PBE+D3(BJ) predicts that an isolated sheet of AsSbSe₂Te (bilayer, parallel stacking, Se over As) has a bilayer E_bind per unit area of 0.368 J/m². GGA-PBEsol gives trigonal ZrWC (space group P3m1) an electronic density of states near the Fermi level (within about 0.4 eV) of 0.581 states/eV per atom. vdW-DF-C09 predicts that trigonal WVSeSTe₂ (space group P3m1) (periodic 2/2 multilayer) has a mean atomic volume of 21.6 Å³ per atom. rSCAN gives an isolated sheet of HfSSe (remark: doubtful) an EA of 5.08 eV. SevenNet-l3i5+D3(BJ) (machine-learned potential) predicts that rhombohedral AgYF₄ (space group R3̄m) has a single-crystal elastic constant C44 of 13.95 GPa and a maximum phonon frequency at Γ (simulation cell) of 426.2 cm-1. As measured, LiTaO3 (R3c) has a volume of 10.57 Å³/atom (293 K, diffraction). GGA-PBEsol predicts that LiNbO3-type lithium tantalate has a mean atomic volume of 10.4 Å³ per atom. GGA-PBE predicts that monoclinic MgZnSn₂Se₄ (space group Pm) (periodic 1/1 multilayer) has an electron effective mass of 0.28 m0. PET-OMAD-S+D3(BJ) (machine-learned potential) predicts that an isolated sheet of calcium chloride (CaCl₂) (bilayer, 0° twist, Cl over deeper-lying Cl) has a bilayer E_bind per unit area of 0.251 J/m². optB88-vdW predicts that an isolated sheet of PtNiSe₂ has an electronic density of states near the Fermi level (within about 0.2 eV) of 0.647 states/eV per atom. r²SCAN+D3(BJ) gives an isolated sheet of GaCBr (remark: doubtful) an electronic density of states near the Fermi level (within about 0.2 eV) of 0.125 states/eV per atom. HSE06@PBE gives an isolated sheet of lead selenide (PbSe) (bilayer, parallel stacking, Pb over Se) a calculated lowest direct band-gap energy E_dir of 1.253 eV. rev-vdW-DF2 predicts that trigonal HfZrSn₂S₄Se₄ (space group P3m1) (periodic 1/1 multilayer) has a mean atomic volume of 24.5 Å³ per atom. r²SCAN gives hexagonal BaPtAs (space group P6₃/mmc) an electronic density of states near the Fermi level (within about 0.4 eV) of 0.525 states/eV per atom. GGA-PBE gives orthorhombic Fe₂Pt₄CuNi (space group Pmma) (periodic 2/2 multilayer) an E_f of -0.19 eV per atom. LDA gives an isolated sheet of molybdenum diselenide (MoSe₂) (bilayer, 180° twist, Se on top of Se) a bilayer E_bind per unit area of 0.093 J/m². GGA-PBE predicts that orthorhombic SrGaSi (space group Pmna) (periodic 2/2 multilayer) has an E_f of -0.41 eV per atom.